First-principles data

When NaInSe2 (R-3m) is measured, a = 3.972, c = 20.89 Å (CsCl2I type).
Task: estimate the revPBE+D3 result for NaInSe2 [R-3m].
Answer: cell length a 3.963 Å and c 20.494 Å

Measurements on NdIr2 (Fd-3m) find a volume of 18.33 Å³/atom (diffraction).
Q: What does r²SCANh give for NdIr2 [Fd-3m]?
A: The cell volume per atom is 18.5 Å^3/atom.

Experimentally, Mg3Bi2 (P-3m1) has a formation enthalpy of -36.5 kcal/mol.
Q: What does rev-vdW-DF2 give for trigonal trimagnesium dibismuthide?
A: The E_form is -0.25 eV/atom.

Measurements on NaH (Fm-3m) find a = 4.89 Å (rock salt).
Q: What does PBEsol give for NaH [Fm-3m]?
A: The cell length a is 4.790 Å.

When Na5Al3F14 (P4/mnc) is measured, the formation enthalpy is -7581.4 kJ/mol (chiolite, single crystal, 298.15 K, solid-electrolyte emf).
Q: What does r2SCAN give for Na5Al3F14 [P4/mnc]?
A: The E_form is -3.52 eV/atom.

In the lab, K2AgVS4 (Fddd) shows a volume of 26.18 Å³/atom (diffraction).
Q: What does AM05 give for K2AgVS4 [Fddd]?
A: The cell volume per atom is 26.4 Å^3/atom.

Task: estimate the vdW-DF3-opt2 result for A15 Zr3Au.
Answer: E_form -0.38 eV/atom

In the lab, K2B4O7 (P-1) shows a volume of 11.92 Å³/atom (diffraction).
Q: What does vdW-DF3-opt2 give for dipotassium tetraborate (K2B4O7) [P-1]?
A: The cell volume per atom is 11.8 Å^3/atom.

Experiment gives Cu2ZnSnSe4 (I-42m) a volume of 22.93 Å³/atom (diffraction).
Q: What does PBEsol give for copper zinc tin selenide (Cu2ZnSnSe4) [I-42m]?
A: The cell volume per atom is 22.7 Å^3/atom.

Measurements on PdSe (P42/mbc) find a = 11.565, c = 6.998 Å.
Q: What does vdW-DF3-opt2 give for palladium monoselenide (PdSe) [P42/mbc]?
A: The cell length a is 11.691 Å and the c is 7.053 Å.

Task: estimate the HSE06 result for brownmillerite-type Sr2Co2O5 [Ima2].
Answer: calculated VBM–CBM gap 2.70 eV

Experiment gives Ag (Fm-3m) a bulk modulus of 100 GPa (fcc).
Q: What does revPBE+D3 give for face-centered cubic metallic silver?
A: The bulk elastic modulus is 118 GPa.

Q: What does BLYP give for LiSrBO3 [P21/c]?
A: The E_form is -2.81 eV/atom.

In the lab, SiS2 (Ibam) shows a = 5.564 Å (structure determination, on the paper's own axes).
Q: What does HSEsol give for orthorhombic silicon(IV) sulfide [Ibam]?
A: The cell length a is 5.971 Å, the unit-cell parameter b is 9.679 Å and the c is 5.531 Å.

Q: What does r²SCANh give for sanbornite (barium disilicate)?
A: The calculated direct band gap is 6.55 eV.

Experiment gives TaPd3 (I4/mmm) a = 3.89 Å (TiAl3 type (DO22)).
Task: estimate the revPBE result for D022 TaPd3 [I4/mmm].
Answer: cell length a 3.945 Å and c 8.106 Å

Task: estimate the r²SCAN+rVV10 result for zirconium silicon sulfide (ZrSiS) [P4/nmm].
Answer: C33 214 GPa, C44 92.9 GPa and C66 134 GPa

Q: What does r²SCAN+D3 give for caesium tetrachlorocuprate (Cs2CuCl4) [Pnma]?
A: The spin magnetic moment of Cu is 0.58 μ_B.

Task: estimate the HSE06, corrected for spin-orbit coupling result for TlInP2Se6 [P-1] (remark: it relaxed far from the starting structure).
Answer: calculated direct band gap 2.47 eV

Experimentally, HfRh3 (Pm-3m) has a = 3.916 Å (Cu3Au type).
Q: What does B3LYP give for HfRh3 [Pm-3m]?
A: The cell length a is 3.960 Å.

In experiments on CsNO3 (P31), the formation enthalpy is -506.1 kJ/mol (298.15 K, National Bureau of Standards evaluation of thermochemical measurements).
Task: estimate the PBE+D3 result for phase II caesium nitrate.
Answer: E_form -1.09 eV/atom

Measurements on AlN (P63mc) find a volume of 10.43 Å³/atom (diffraction).
Q: What does PBEsol give for wurtzite aluminium nitride [P63mc]?
A: The cell volume per atom is 10.5 Å^3/atom.

Q: What does MACE-MPA-0 (a learned potential that was trained on PBE), at its own relaxed structure and not DFT's give for gamma-CuTi-type ZrAg?
A: The E_form is -0.12 eV/atom.

Measurements on BaZn2As2 (Pnma) find a volume of 23.19 Å³/atom (diffraction).
Q: What does revPBE+D3 give for α-BaZn2As2 [Pnma]?
A: The cell volume per atom is 22.3 Å^3/atom.

Task: estimate the LC-ωPBE result for zircon-type YAsO4 [I41/amd] (on the r2SCAN structure).
Answer: calculated direct band gap 11.89 eV

In the lab, ICl (P21/c) shows a volume of 35.72 Å³/atom (diffraction).
Q: What does PBEsol give for iodine(I) chloride (ICl) [P21/c]?
A: The cell volume per atom is 35.8 Å^3/atom.

As measured, LuPd3 (Pm-3m) has a volume of 16.43 Å³/atom (diffraction).
Task: estimate the HSEsol result for LuPd3 [Pm-3m].
Answer: cell volume per atom 16.2 Å^3/atom

Task: estimate the PBEsol result for BaSm2ZnO5 [Pnma] (remark: of the electrons alone, at long wavelengths).
Answer: n 2.18 and Δn 0.0334

Task: estimate the HSE06 result for Ba2Cu3O4Cl2 [I4/mmm].
Answer: calculated VBM–CBM gap 2.09 eV

In the lab, AgCd2GaS4 (Pmn21) shows an optical gap of 2.15 eV (orthorhombic, 300 K).
Task: estimate the G₀W₀@r²SCAN result for wurtz-stannite AgCd2GaS4 (on the r2SCAN structure).
Answer: calculated direct band gap 2.48 eV

In the lab, NiO (Fm-3m) shows a formation enthalpy of -240 kJ/mol (rock salt).
Q: What does revTPSS give for nickel monoxide (NiO) [Fm-3m]?
A: The E_form is -0.73 eV/atom.

Task: estimate the PBE result for SrHI3O9 [P21/c].
Answer: cell length a 7.222 Å, unit-cell parameter b 16.572 Å, c 7.536 Å and β 92.29 deg